DFT results

Ge4S2SeTe (Pm) by HSE06@PBE => calculated band gap 1.08 eV
rock-salt TiN (Fm-3m), (001) surface, 6.4 Å film by WC => calculated band gap 0.00 eV; vs measured: bulk TiN (rock-salt (B1), Fm-3m): band gap 0 eV (a metal, no gap)
Ga3Al2As5 (Imm2), (100) surface, 8.1 Å film by HSE06@PBE => calculated band gap 1.75 eV; vs measured: Al0.40Ga0.60As (alloy, F-43m): band gap 1.92 eV (film, 296 K, band-edge photoluminescence peak energy, composition by AES)
TiIrBr6 (C2/c) by DFT (r2SCAN) => calculated band gap 0.27 eV
Si (Ia-3), (001) surface, 10.0 Å film, hydrogen-capped by HSE03 => calculated band gap 0.81 eV; vs measured: bulk Si (Ia-3): band gap 0.03 eV (far-infrared transmission)
Cs2PtBr6, (110) surface slab, slab thickness of about 8 Å, indexed in the ordered cell, Br atoms nearest the surface replaced with I by PW91 => calculated band gap 1.01 eV
CrTiHfN3(010) slab (Imm2), 8.6 Å thick by HSE03 (remark: doubtful) => calculated band gap 0.00 eV
InGaPAs(11-20) slab (P3m1), 8.1 Å thick by DFT (PBEsol) => calculated band gap 1.46 eV
Sb2Te3, ultrathin sheet by HSEsol => calculated band gap 0.99 eV
SnS(010) slab (Pnma), 6.0 Å thick by HSE06@PBE => calculated band gap 1.13 eV; vs measured: bulk SnS (orthorhombic, Pnma): band gap 1.08 eV
zinc-blende InP(110) slab (F-43m), 16.9 Å thick by DFT (PBEsol) => calculated band gap 0.82 eV; vs measured: bulk InP (zincblende, F-43m): band gap 1.42 eV
In2NP(11-20) slab (P3m1), 5.8 Å thick by PW91 => calculated band gap 0.59 eV
AlInGaAs3 (P1) by HSE06+D3(BJ) => calculated band gap 1.54 eV
As4S3Se3 (Cm), sheet, 1 layer by PBE+D3(BJ) => calculated band gap 0.86 eV; vs measured: bulk As4S3Se3 (amorphous): optical gap 2.0 eV
Zr2Ti2VN5 (Immm) by DFT (PBE) (remark: not the ground state) => calculated band gap 0.00 eV
wurtzite SiGe (P63mc) by HSE06@PBE => calculated band gap 0.93 eV; vs measured: Si0.5Ge0.5 (alloy, amorphous): optical gap 1.45 eV (film, hydrogenated a-Si,Ge:H, about 50 at.% Ge, glow discharge, Tauc plot)
Mg2SO (P4/mmm) by DFT (PBEsol) => calculated band gap 3.12 eV
Cu2InGaO4(10-10) slab (P-3m1), 5.4 Å thick by DFT (PBEsol) => calculated band gap 0.54 eV
In3Ga2AlN6 (P3m1) by hybrid DFT (HSE06) => calculated band gap 1.32 eV
Ba2ZrTiO6 (P4/mmm) by hybrid DFT (HSE06) => calculated band gap 3.76 eV; vs measured: Ba2ZrTiO6 (alloy, Pm-3m): band gap 3.3 eV (diffuse reflectance)
Ni2MnGa(100) slab (I4/mmm), 7.5 Å thick by vdW-DF-C09 => calculated band gap 0.00 eV; vs measured: bulk Ni2MnGa (phase not stated): band gap 0 eV (metallic, no gap)
BaSrTiSnO6 (I-4) by revPBE => calculated band gap 2.42 eV
HgGeBr6, ultrathin sheet by HSE06@PBE => calculated band gap 2.48 eV
BaSrF4 (P4/nmm), (100) surface, 6.3 Å film by HSE06@PBE => calculated band gap 7.14 eV
TaNbCS2, ultrathin sheet by DFT (r2SCAN) => calculated band gap 0.00 eV
InI(001) slab (Cmcm), 7.0 Å thick by hybrid DFT (HSE06) => calculated band gap 2.34 eV
BaAlSiH(11-20) slab (P3m1), 8.6 Å thick by DFT (PBE) => calculated band gap 0.48 eV
Ba2CaPbO (P4/mmm) by WC => calculated band gap 0.00 eV
tetragonal ZnF2 by PW91 => calculated band gap 3.48 eV; vs measured: band gap 7.0 eV
Sb2SeTe2 (R3m), sheet, 2 layers by rev-vdW-DF2 => calculated band gap 0.33 eV; vs measured: bulk Sb2SeTe2 (alloy, R-3m): band gap 0.42 eV (98 K, FTIR)
NaLi3Nb4O12 (R3) by DFT (PBE) => calculated band gap 3.33 eV
ZrO2(100) slab (Pca2_1), 10.5 Å thick by rSCAN (remark: doubtful: a label or description may not fit the structure that was computed) => calculated band gap 3.98 eV; vs measured: bulk ZrO2 (phase not stated): band gap 5.8 eV